Calculated properties

| compound | symmetry | case | functional | remark | result | observed |
|---|---|---|---|---|---|---|
| B2 nickel monoaluminide | - | - | DFT-LDA | - | average DOS within approximately ±0.2 eV of the Fermi level 0.404 states/eV per atom; Fermi-surface average of v$_{F}$ 7.536 10⁵ m/s | - |
| Hf$_{3}$Co$_{3}$Cu$_{4}$ | P3m1 | - | PET-OMat-S (machine-learned potential) | without LO-TO splitting | highest phonon wavenumber at q = 0 (without LO–TO splitting) 255 cm-1 | - |
| PbSn4HgSe6 | P2/m | +3% biaxial strain in the (010) plane | DFT (r2SCAN) | - | unit-cell parameter a 7.578 Å; cell length b 4.138 Å; lattice parameter c 10.69 Å; crystallographic density D$_{x}$ 6.720 g/cm³; mean nearest-neighbor separation 2.939 Å; min. Pb–1NN distance 3.049 Å | - |
| Pd7Al | P-1 | - | PET-MAD-S 1.6 (machine-learned potential) | - | min. optical phonon freq. at Γ (imag. as negative) 80.33 cm-1 | - |
| Nb$_{3}$S$_{5}$Se | P3m1 | - | r2SCAN+D3(BJ) | - | V/N 19.8 Å^3/atom | - |
| SnZnSe2 | P4/mmm | - | DFT-LDA | - | average DOS within approximately ±0.2 eV of the Fermi level 0.231 states/eV per atom; Fermi-surface average of v$_{F}$ 8.182 10⁵ m/s | - |
| Nb$_{5}$B$_{6}$ | Cmmm | +0.5% uniaxial deformation along [010] | mBEEF | - | average DOS within approximately ±0.4 eV of the Fermi level 0.280 states/eV per atom | - |
| CsLaPb$_{2}$O$_{6}$ | P4/mmm | - | DFT (r2SCAN) | - | average DOS within approximately ±0.2 eV of the Fermi level 0.228 states/eV per atom | - |
| ZrTaSe2Te2 | P-3m1 | - | r2SCAN+rVV10+SOC | - | V/N 26.3 Å^3/atom | - |
| NbSiC$_{2}$ | R3m | - | rSCAN | - | average DOS within approximately ±0.2 eV of the Fermi level 0.438 states/eV per atom; Fermi-surface average of v$_{F}$ 3.401 10⁵ m/s | - |
| Mg$_{2}$CdCu$_{4}$O$_{7}$ | R3m | - | DFT (PBEsol) | - | average DOS within approximately ±0.4 eV of the Fermi level 0.704 states/eV per atom | - |
| Al3BAs3Sb | Amm2 | -1% uniaxial strain along [001] | r2SCANh | - | calculated min. direct gap 1.494 eV | - |
| selenium | C2/c | - | SOGGA | - | reciprocal of the direction-averaged inverse hole effective mass 0.476 m₀ | Se (trigonal, P3121): hole mass = 1.4 m_e (density-of-states) |
| KAcCl4 | Imma | - | DFT (PBEsol) | - | effective mass of electrons 0.86 m₀ | - |
| C$_{5}$H$_{3}$I$_{2}$N | Fmm2 | +1.5% uniaxial deformation along [100] | HSE06+D3 | - | calculated min. direct gap 4.545 eV; strain-induced change in total energy 0.029 meV/atom; longitudinal stress in uniaxial tension (+) or compression (−) 0.157 GPa | - |
| lead-tin yellow type I | Pnma | - | SevenNet-0 (machine-learned potential) | - | formation energy per atom -1.25 eV per atom | - |
| KBaSb | P-62m | - | hybrid DFT (HSE06) | - | effective mass of electrons 0.21 m₀ | - |
| CoNi5 | P-62m | +2% biaxial strain in the (0001) plane | DFT (PBEsol) | - | unit-cell parameter a 4.329 Å; lattice parameter c 3.944 Å; crystallographic density D$_{x}$ 9.143 g/cm³; mean nearest-neighbor separation 2.442 Å; min. Ni–1NN distance 2.441 Å; longest Ni–X distance (X = first-shell neighbor) 2.503 Å | - |
| pyrite-type SiN$_{2}$ | - | (001) biaxial strain, ε = +1.2% | DFT (PBEsol) | - | strain-induced change in total energy 5.154 meV/atom; average in-plane stress (σ$_{xx}$ + σ$_{yy}$)/2 (tensile > 0) 9.385 GPa | - |
| In$_{4}$CO$_{4}$ | Cmc2$_{1}$ | - | DFT (PBEsol) | - | reciprocal of the direction-averaged inverse hole effective mass 0.513 m₀ | - |
| AgBC4PN3 | R3m | +2.4% uniaxial strain along [11-20] | hybrid DFT (HSE06) | - | calculated band-gap energy 5.06 eV | - |
| Co$_{2}$PtNi$_{3}$ | R-3m | - | MACE-MPA-0 (machine-learned potential) | - | min. optical phonon freq. at Γ (imag. as negative) 90.88 cm-1 | - |
| silver indium telluride | Pmc2$_{1}$ | - | DFT (PBEsol) | - | V/N 33.0 Å^3/atom | AgInTe2 (I-42d): volume = 33.02 Å³/atom (diffraction) |
| ordered SnW$_{0.5}$Mo$_{0.5}$Se$_{4}$ | P3m1 | +4.5% shear, axes [0001] and [1-100] | DFT-LDA | - | average DOS within approximately ±0.4 eV of the Fermi level 0.294 states/eV per atom | - |
| HfTiO4 | P4/nmm | on the lattice of HfZrO4 | LAK | doubtful | reciprocal of the direction-averaged inverse hole effective mass 0.682 m₀ | - |
| La$_{2}$CoAg | R3m | - | PET-OMat-S (machine-learned potential) | - | min. optical phonon freq. at Γ (imag. as negative) 63.59 cm-1 | - |
| C$_{2}$H$_{6}$Cl$_{5}$TaTe | Cmc2$_{1}$ | - | HSE06+D3(BJ) | - | calculated min. direct gap 2.728 eV; reciprocal of the direction-averaged inverse hole effective mass 1.704 m₀ | - |
| Hf$_{2}$InTe$_{4}$ | P2/m | - | MACE-MPA-0 (machine-learned potential) | - | bulk elastic modulus 24 GPa | - |
| SnPbCd2Br4I4 | P-1 | +2.25% biaxial strain in the (100) plane | rVV10 | - | V/N 37.0 Å^3/atom | - |
| ordered Rb$_{0.8}$K$_{0.2}$H | R-3m | - | hybrid DFT (HSE06) | - | V/N 26.4 Å^3/atom | - |
| Sc$_{7}$P$_{3}$ | P6$_{3}$mc | - | PET-OMat-S (machine-learned potential) | - | V/N 19.8 Å^3/atom | - |
| Sr$_{3}$Pb$_{5}$O$_{8}$ | Cm | - | hybrid DFT (HSE06) | - | formation energy per atom -1.67 eV per atom | - |